{"compound": "LiZnN", "space_group": "P21/c", "method": "SevenNet-l3i5+D3(BJ) (machine-learned potential)", "modulus of rigidity (Hill average) [GPa]": 36.95, "aggregate Young's modulus Y (VRH) [GPa]": 95.89, "ω_max(Γ) of the simulation cell [cm^-1]": 620.6, "νH": 0.297, "polycrystalline P-wave velocity [km s⁻¹]": 5.396, "S-wave velocity of the polycrystalline material [km s⁻¹]": 2.898}
{"compound": "In2GaAlO6", "space_group": "P-6m2", "system": "[0001] axis strained uniaxially by -0.8%", "method": "LDA", "conduction-band effective mass [m₀]": 0.22}
{"compound": "ordered In0.5Al1.5O3", "space_group": "R3", "system": "biaxially strained by +2% in the (0001) plane, cell otherwise fixed", "method": "PBEsol+D3(BJ)", "computed minimum direct band gap [eV]": 3.273}
{"compound": "AlB2N3", "space_group": "Fmm2", "method": "MACE-MPA-0 (machine-learned potential)", "remark": "doubtful: it includes the strain energy of another functional's geometry", "ΔHf [eV/atom]": -0.99}
{"compound": "LiCuBr2", "space_group": "P-4m2", "system": "(001) plane strained biaxially by +1.5%", "method": "PBE", "computed E_gap [eV]": 1.79}
{"compound": "HfZrNi2Si4", "space_group": "Pm", "method": "PET-OMat-S (machine-learned potential)", "incompressibility [GPa]": 141}
{"compound": "Ti2WAl5", "space_group": "Pmm2", "system": "(001) plane strained biaxially by -1%", "method": "PBEsol", "d_max from Al to its first coordination shell [Å]": 2.945, "perpendicular strain ε⊥ along the (001) normal [%]": 1.000}
{"compound": "ordered AlSb0.75As0.25", "space_group": "Amm2", "method": "PET-OMAD-S (machine-learned potential)", "remark": "without LO-TO splitting", "highest-frequency Γ mode without LO–TO splitting [cm^-1]": 348}
{"compound": "B2 HfCo", "method": "PBE", "net magnetic moment μ [μ_B/atom]": 0.48}
{"compound": "NbSSe", "system": "sheet", "method": "PBE", "remark": "doubtful", "work function [eV]": 5.98}
{"compound": "LuScTa2O8", "space_group": "P2", "method": "HSE06", "computed minimum direct band gap [eV]": 5.668}
{"compound": "Cu2HgSiTe4", "space_group": "Ama2", "method": "PBE0", "computed E_gap [eV]": 1.48}
{"compound": "ordered AlP0.6As0.4", "space_group": "R3m", "method": "PET-OMAD-S (machine-learned potential)", "lowest zone-center optical phonon frequency (negative if imaginary) [cm^-1]": 54.01}
{"compound": "ordered Cd0.5Zn0.5O", "space_group": "P-4m2", "system": "uniaxially strained by +1.5% along [100], zero transverse strain", "method": "PBE", "strain energy per atom [meV per atom]": 1.456, "uniaxial stress (+ tensile, − compressive) [GPa]": 2.344}
{"compound": "ZnTe", "space_group": "P63mc", "method": "PBE", "computed E_gap [eV]": 1.37, "measured": "ZnTe (F-43m): band gap = 2.26 eV"}
{"compound": "SbGaSe2Te", "space_group": "Pm", "system": "[100] axis strained uniaxially by +4.5%", "method": "PBE+D3(BJ)", "d_max from Ga to its first coordination shell [Å]": 3.419, "average transverse strain [%]": -1.197}
{"compound": "Ti4O5", "space_group": "I4/m", "system": "at p = 6 GPa", "method": "PBE", "mean density of states in a window of roughly ±0.2 eV centred on EF [states/eV per atom]": 0.429}
{"compound": "B1 ZrN", "method": "PBE", "mean density of states in a window of roughly ±0.2 eV centred on EF [states/eV per atom]": 0.339, "Fermi-surface average of vF [10⁵ m/s]": 10.01}
{"compound": "RuIrSi4", "space_group": "R-3m", "method": "PBE", "mean density of states in a window of roughly ±0.2 eV centred on EF [states/eV per atom]": 0.545}
{"compound": "CoBi", "space_group": "P63/mmc", "method": "r2SCAN", "volumetric mass density [g/cm^3]": 12.05, "average distance from each atom to its closest neighbor [Å]": 2.659, "lattice parameter a [Å]": 4.010, "unit cell dimension c [Å]": 5.301, "average distance from the Bi site to its 6 nearest neighbors [Å]": 2.668}
{"compound": "Sr4TiV3O12", "space_group": "C2/m", "method": "PBE+U", "volume per atom [Å^3/atom]": 12.1}
{"compound": "Mo4S5Se3", "space_group": "Pm", "method": "GFN1-xTB (tight binding)", "remark": "doubtful: it relaxed to a cell whose proportions differ from the given one's by over 8%", "volume per atom [Å^3/atom]": 18.7}
{"compound": "InScO3", "space_group": "P63/mmc", "system": "constrained to the InGaO3 lattice", "method": "r2SCAN", "computed E_gap [eV]": 3.67}
{"compound": "Cu2PbPAs", "space_group": "P4mm", "method": "LDA", "ΔHf [eV/atom]": 0.17}